Task: estimate the DFT (PBE) result for the (101) facet of tetragonal TlInSe2 (10.4 Å film).
Answer: electron affinity 3.53 eV

Task: estimate the PBE+D3(BJ) result for a sheet of HfZr2Se6 in R-3 (1 layer).
Answer: electron affinity 5.09 eV

Task: estimate the DFT (PBEsol) result for the (010) facet of In3PSb2 in Imm2 (13.4 Å film).
Answer: electron affinity 4.24 eV

Q: What does DFT (PBEsol) give for a sheet of alpha-SnSe in Pnma (2 layers)?
A: The electron affinity is 3.63 eV.
Experiment gives SnSe (orthorhombic (GeS-type, Pnma)) an electron affinity of 4.03 eV ((100) face, photoemission plus optical absorption).

Q: What does DFT (PBEsol) give for the (11-20) surface of CoAlO3 in R-3 (4.8 Å film)?
A: The electron affinity is 5.79 eV.

Q: What does DFT (LDA) give for a sheet of WSSe in P-3m1 (3 layers) (remark: doubtful)?
A: The electron affinity is 4.51 eV.

Task: estimate the PBEsol+D3(BJ) result for the (11-20) facet of ordered Cd0.5Zn0.5S0.5Se0.5 in R3m (8.1 Å film).
Answer: electron affinity 4.13 eV

Q: What does DFT (PBEsol) give for the (010) surface of HfMoO5 in Cm (7.7 Å film)?
A: The electron affinity is 4.97 eV.

Q: What does PBE+D3(BJ) give for the (001) facet of θ-Al2O3 in C2/m (5.5 Å film)?
A: The electron affinity is 3.68 eV.
Experimentally, Al2O3 (phase not stated) has an electron affinity of 1.92 eV.

Q: What does PBEsol+D3 give for the (010) surface of LiInSe2 in Pna21 (8.6 Å film)?
A: The electron affinity is 4.33 eV.

Q: What does HSE06@PBE give for the (110) facet of cubic ZnTe (6.4 Å film)?
A: The electron affinity is 3.52 eV.
Experiment gives ZnTe (F-43m) an electron affinity of 3.5 eV (300 K).

Q: What does PW91 give for the (0001) facet of alpha-quartz SiO2 (16.4 Å film)?
A: The electron affinity is 4.50 eV.
When SiO2 (phase not stated) is measured, the electron affinity is 0.9 eV.

Task: estimate the PBE0 result for the (11-20) facet of ordered Cd0.5Zn0.5Se0.25Te0.75 in R3m (11.1 Å film).
Answer: electron affinity 3.46 eV

Task: estimate the DFT (r2SCAN) result for a neutral S vacancy (site 3 of 3) in a sheet of SnPt2S3Se3 (27-atom cell) (remark: doubtful).
Answer: electron affinity 4.50 eV

Task: estimate the PBE0@PBE result for a sheet of BiSbTe3 in R3m (1 layer) (remark: doubtful).
Answer: electron affinity 3.77 eV

Q: What does WC give for the (10-10) facet of hexagonal-diamond Ge (17.3 Å film, hydrogen-capped)?
A: The electron affinity is 3.62 eV.

Q: What does HSE06@PBE give for the (101) facet of ordered Ba0.5Sr0.5Cl2 in P4/mmm (16.3 Å film)?
A: The electron affinity is 1.60 eV.

Q: What does DFT (r2SCAN) give for the (100) facet of lautite (CuAsS) (16.8 Å film)?
A: The electron affinity is 4.18 eV.

Q: What does DFT (PBE) give for the (010) facet of Cd2ZnS2Se in Imm2 (6.2 Å film)?
A: The electron affinity is 4.12 eV.

Q: What does DFT (LDA) give for the (110) facet of RbAuO in I4/mmm (20.9 Å film)?
A: The electron affinity is 1.91 eV.

Q: What does hybrid DFT (HSE06) give for a neutral S vacancy (site 1 of 5) in a sheet of Sc4SeS5 (30-atom cell) (remark: doubtful)?
A: The electron affinity is 4.89 eV.

Q: What does DFT (LDA) give for the (010) facet of ordered LiTa0.5Nb0.5O3 in Amm2 (6.6 Å film)?
A: The electron affinity is 4.25 eV.

Task: estimate the DFT (PBE) result for chromium at the tungsten position in a sheet of ordered Mo0.5W0.5Se2 (12.5% Cr) (remark: doubtful).
Answer: electron affinity 3.80 eV

Q: What does HSE06@PBE give for the (010) surface of GaAlNP in Cm (8.7 Å film)?
A: The electron affinity is 3.60 eV.